DFT results

Hf3Zr2N5 in C2/m, -1% [100] uniaxial strain; r²SCAN; lattice constant a: 10.55 Å; lattice constant b: 3.217 Å; lattice constant c: 7.896 Å; density: 11.20 g/cm³; mean distance to the nearest neighbour: 2.241 Å; shortest distance from N to its first shell of neighbours: 2.212 Å
Ba2ScNbO6 in P4/mmm; r²SCAN; lattice constant a: 4.116 Å; lattice constant c: 8.305 Å; density: 6.002 g/cm³; mean distance to the nearest neighbour: 2.173 Å
Ge3Si3N8 in R3, +1.5% [0001] uniaxial strain; GGA-PBEsol; lattice constant a: 9.346 Å; lattice constant c: 5.841 Å; density: 4.670 g/cm³; mean distance to the nearest neighbour: 1.768 Å; shortest distance from Si to its first shell of neighbours: 1.741 Å; longest distance from Si to its first shell of neighbours: 1.786 Å
Li2TiWO6 in R3; GGA-PBE; lattice constant a: 5.100 Å; lattice constant c: 13.69 Å; density: 5.519 g/cm³; mean distance to the nearest neighbour: 1.883 Å
Co6GaAl in P4/mmm, at 1.5 GPa; GGA-PBEsol; lattice constant a: 3.518 Å; lattice constant c: 7.059 Å; density: 8.557 g/cm³; mean distance to the nearest neighbour: 2.488 Å; mean distance from the Co site to its 12 nearest neighbours: 2.491 Å
MgSn2ZnO4 in P4mm; rev-vdW-DF2; lattice constant a: 3.875 Å; lattice constant c: 9.389 Å; density: 4.606 g/cm³; mean distance to the nearest neighbour: 2.064 Å
BaNi8P4 in I4/m; GGA-PBE; lattice constant a: 9.886 Å; lattice constant c: 3.649 Å
Si4GeSn3 in P2, -3% biaxial strain in the (001) plane; r²SCAN; lattice constant a: 5.691 Å; lattice constant b: 5.744 Å; lattice constant c: 6.022 Å; density: 4.564 g/cm³; mean distance to the nearest neighbour: 2.458 Å; shortest distance from Sn to its first shell of neighbours: 2.553 Å
Sm5Ni17Si8 in Amm2; GGA-PBE; lattice constant a: 3.968 Å; lattice constant b: 24.65 Å; lattice constant c: 8.848 Å
Na2AgInP2 in P-4m2; GGA-PBE; lattice constant a: 4.273 Å; lattice constant c: 7.174 Å; density: 4.192 g/cm³; mean distance to the nearest neighbour: 2.786 Å
Ba3Al2TiO8 in Cm; GGA-PBEsol; lattice constant a: 14.27 Å; lattice constant b: 3.825 Å; lattice constant c: 7.865 Å; density: 5.203 g/cm³; mean distance to the nearest neighbour: 1.978 Å; β of the conventional cell: 107.4 °
CsInI2 in P-3m1; GGA-PBE; lattice constant a: 5.176 Å; lattice constant c: 8.931 Å; density: 4.019 g/cm³; mean distance to the nearest neighbour: 3.663 Å
InGaSSe in P-6m2, -2% [0001] uniaxial strain; PBE+D3(BJ); lattice constant a: 3.813 Å; lattice constant c: 15.84 Å; density: 4.922 g/cm³; mean distance to the nearest neighbour: 2.508 Å; shortest distance from S to its first shell of neighbours: 2.407 Å; longest distance from S to its first shell of neighbours: 2.407 Å
V4GaS8 in F-43m; r²SCAN; lattice constant a: 9.703 Å; density: 3.854 g/cm³; mean distance to the nearest neighbour: 2.291 Å [experiment: a = 9.665 Å (295 K, synchrotron powder X-ray diffraction)]
Au in Im-3m; GGA-PBEsol; lattice constant a: 3.240 Å; density: 19.23 g/cm³; mean distance to the nearest neighbour: 2.806 Å [experiment: Au (ccp, Fm-3m): density = 19.32 g/cm³ (293 K)]
In5GaN6 in P31m, +1% [1-100] uniaxial strain; DFT-LDA; lattice constant a: 6.011 Å; lattice constant c: 5.563 Å; density: 6.991 g/cm³; mean distance to the nearest neighbour: 2.052 Å; shortest distance from In to its first shell of neighbours: 2.120 Å; longest distance from In to its first shell of neighbours: 2.169 Å
AgPdVF6 in P31c; PBE+U; lattice constant a: 5.678 Å; lattice constant c: 9.082 Å
ZnCd3S4 in P-43m, atomic ordering with P-43m symmetry; GGA-PBE; lattice constant a: 5.808 Å; density: 4.500 g/cm³; mean distance to the nearest neighbour: 2.449 Å
HfO2 in Pca21, -1% uniaxial strain along [100]; GGA-PBEsol; lattice constant a: 5.153 Å; lattice constant b: 5.015 Å; lattice constant c: 5.031 Å; density: 10.75 g/cm³; mean distance to the nearest neighbour: 2.055 Å; shortest distance from Hf to its first shell of neighbours: 2.027 Å [experiment: unstrained HfO2 (phase not stated): density = 10.2 g/cm³]
AgAuCu3Al5 in Cm, under biaxial strain of -1% in the (100) plane; GGA-PBE; lattice constant a: 12.39 Å; lattice constant b: 4.142 Å; lattice constant c: 7.285 Å; density: 6.785 g/cm³; mean distance to the nearest neighbour: 2.503 Å; shortest distance from Al to its first shell of neighbours: 2.419 Å
ZnHgI4 in P-4m2, +1.2% biaxial strain in the (001) plane; PBE+D3(BJ); lattice constant a: 4.309 Å; lattice constant c: 12.32 Å; density: 5.616 g/cm³; mean distance to the nearest neighbour: 2.743 Å; shortest distance from Zn to its first shell of neighbours: 2.657 Å; longest distance from Zn to its first shell of neighbours: 2.657 Å
orthorhombic ZnSiN2, -1.5% [100] uniaxial strain; GGA-PBEsol; lattice constant a: 5.162 Å; lattice constant b: 6.276 Å; lattice constant c: 5.038 Å; density: 4.944 g/cm³; mean distance to the nearest neighbour: 1.812 Å; shortest distance from Zn to its first shell of neighbours: 2.023 Å [experiment: ZnSiN2 (Pna21): a = 5.246, b = 6.28, c = 5.022 Å (powder XRD, on the paper's own axes)]
GeSi2 in Imm2, at a pressure of 2 GPa; GGA-PBEsol; lattice constant a: 3.878 Å; lattice constant b: 11.61 Å; lattice constant c: 5.470 Å; density: 3.473 g/cm³; mean distance to the nearest neighbour: 2.354 Å; shortest distance from Si to its first shell of neighbours: 2.336 Å
In2Ga3Sb5 in I-4m2, under biaxial strain of +1.6% in the (001) plane; GGA-PBEsol; lattice constant a: 4.506 Å; lattice constant c: 30.83 Å; density: 5.558 g/cm³; mean distance to the nearest neighbour: 2.718 Å; shortest distance from Sb to its first shell of neighbours: 2.682 Å; longest distance from Sb to its first shell of neighbours: 2.804 Å